{"formula": "rhombohedral Bi2RuFeO6", "sg": "R3", "xc": "PBEsol", "lattice parameter a [angstrom]": 5.618, "c [angstrom]": 13.29, "density [g/cc]": 9.200, "mean nearest-neighbour (NN) spacing [angstrom]": 2.069, "shortest center-to-vertex distance in the Bi coordination polyhedron [angstrom]": 2.342, "distance from Bi to its farthest first-shell neighbor [angstrom]": 2.421}
{"formula": "trigonal Hg2STe", "sg": "P3m1", "case": "uniaxial strain ∥ [0001]: -2%", "xc": "PBEsol", "lattice parameter a [angstrom]": 4.410, "c [angstrom]": 7.060, "density [g/cc]": 7.833, "mean nearest-neighbour (NN) spacing [angstrom]": 2.615, "shortest center-to-vertex distance in the Te coordination polyhedron [angstrom]": 2.760, "distance from Te to its farthest first-shell neighbor [angstrom]": 2.800}
{"formula": "monoclinic Zn2SnGeO6", "sg": "C2/m", "case": "uniaxial strain ∥ [001]: -2%", "xc": "r2SCAN", "lattice parameter a [angstrom]": 11.54, "unit-cell parameter b [angstrom]": 3.112, "c [angstrom]": 6.455, "density [g/cc]": 6.170, "mean nearest-neighbour (NN) spacing [angstrom]": 1.907, "shortest center-to-vertex distance in the Ge coordination polyhedron [angstrom]": 1.843}
{"formula": "In6PAs3Sb2", "sg": "P3m1", "case": "+1.2% biaxial strain in the (0001) plane", "xc": "PBE", "lattice parameter a [angstrom]": 4.113, "c [angstrom]": 20.77, "density [g/cc]": 6.484, "mean nearest-neighbour (NN) spacing [angstrom]": 2.874, "(0001) out-of-plane strain [%]": -1.341}
{"formula": "orthorhombic Pr3Ni2Au6Ge3", "sg": "Pnnm", "xc": "PBE", "lattice parameter a [angstrom]": 9.060, "unit-cell parameter b [angstrom]": 13.69, "c [angstrom]": 4.526}
{"formula": "orthorhombic Au3Ag2In2Sn2", "sg": "Imm2", "xc": "PBE", "lattice parameter a [angstrom]": 4.591, "unit-cell parameter b [angstrom]": 4.685, "c [angstrom]": 19.85, "density [g/cc]": 9.907, "mean nearest-neighbour (NN) spacing [angstrom]": 2.823, "shortest center-to-vertex distance in the Au coordination polyhedron [angstrom]": 2.814}
{"formula": "CsCl-type CuZr", "case": "(111) biaxial strain, ε = +2%", "xc": "PBEsol", "lattice parameter a [angstrom]": 3.250, "density [g/cc]": 7.492, "mean nearest-neighbour (NN) spacing [angstrom]": 2.743, "shortest center-to-vertex distance in the Cu coordination polyhedron [angstrom]": 2.743, "distance from Cu to its farthest first-shell neighbor [angstrom]": 2.839, "(111) out-of-plane strain [%]": -1.856, "expt.": "unstrained CuZr (amorphous): density 7.3 g/cm³; unstrained CuZr (Pm-3m): a = 3.256 Å (reference value quoted for comparison with XRD)"}
{"formula": "hexagonal HfSn2", "sg": "P6222", "case": "(0001) biaxial strain, ε = +2.4%", "xc": "r2SCAN", "lattice parameter a [angstrom]": 5.644, "c [angstrom]": 7.567, "density [g/cc]": 9.926, "mean nearest-neighbour (NN) spacing [angstrom]": 2.999, "shortest center-to-vertex distance in the Sn coordination polyhedron [angstrom]": 2.999, "distance from Sn to its farthest first-shell neighbor [angstrom]": 3.284, "expt.": "unstrained HfSn2 (P6422): a = 5.487, c = 7.625 Å"}
{"formula": "Sr6CN2Te", "sg": "P4/mmm", "xc": "PBEsol", "lattice parameter a [angstrom]": 5.010, "c [angstrom]": 10.09, "density [g/cc]": 4.548, "mean nearest-neighbour (NN) spacing [angstrom]": 2.705, "shortest center-to-vertex distance in the Sr coordination polyhedron [angstrom]": 2.508, "distance from Sr to its farthest first-shell neighbor [angstrom]": 2.536}
{"formula": "orthorhombic Ge4SSe3", "sg": "Pmm2", "case": "P = 6 GPa", "xc": "rev-vdW-DF2", "lattice parameter a [angstrom]": 3.868, "unit-cell parameter b [angstrom]": 3.857, "c [angstrom]": 10.57, "density [g/cc]": 5.889, "mean nearest-neighbour (NN) spacing [angstrom]": 2.494, "shortest center-to-vertex distance in the Ge coordination polyhedron [angstrom]": 2.381}
{"formula": "tetragonal Cu3Ag3Sn2", "sg": "P4mm", "case": "P = 2.5 GPa", "xc": "PBE", "lattice parameter a [angstrom]": 3.311, "c [angstrom]": 12.34, "density [g/cc]": 9.226, "mean nearest-neighbour (NN) spacing [angstrom]": 2.756, "shortest center-to-vertex distance in the Cu coordination polyhedron [angstrom]": 2.706, "distance from Cu to its farthest first-shell neighbor [angstrom]": 3.311}
{"formula": "tetragonal YCo2Ge2", "sg": "I4/mmm", "xc": "PBEsol", "lattice parameter a [angstrom]": 3.903, "c [angstrom]": 10.01, "density [g/cc]": 7.667, "mean nearest-neighbour (NN) spacing [angstrom]": 2.451, "expt.": "a = 3.97, c = 10.06 Å (ThCr2Si2-type tetragonal, 300 K, powder x-ray diffraction)"}
{"formula": "In6Se7", "sg": "P21/m", "xc": "PBEsol", "lattice parameter a [angstrom]": 9.406, "unit-cell parameter b [angstrom]": 4.069, "c [angstrom]": 17.50, "density [g/cc]": 6.262, "mean nearest-neighbour (NN) spacing [angstrom]": 2.721, "conventional-cell β [degrees]": 100.6, "expt.": "a = 9.433 Å (on the paper's own axes)"}
{"formula": "orthorhombic LaPt2GeSi", "sg": "Pmm2", "xc": "PBEsol", "lattice parameter a [angstrom]": 4.314, "unit-cell parameter b [angstrom]": 4.318, "c [angstrom]": 9.903, "density [g/cc]": 11.34, "mean nearest-neighbour (NN) spacing [angstrom]": 2.618}
{"formula": "CdNi3O4", "sg": "Pm-3m", "xc": "PBEsol", "lattice parameter a [angstrom]": 4.331, "density [g/cc]": 7.203, "mean nearest-neighbour (NN) spacing [angstrom]": 2.166}
{"formula": "orthorhombic PtCu", "sg": "Pmmn", "xc": "PBEsol", "lattice parameter a [angstrom]": 2.682, "unit-cell parameter b [angstrom]": 3.772, "c [angstrom]": 5.290, "density [g/cc]": 16.05, "mean nearest-neighbour (NN) spacing [angstrom]": 2.561, "expt.": "PtCu (rhombohedral mineral, R-3m): density 15.63 g/cm³ (calculated from X-ray cell)"}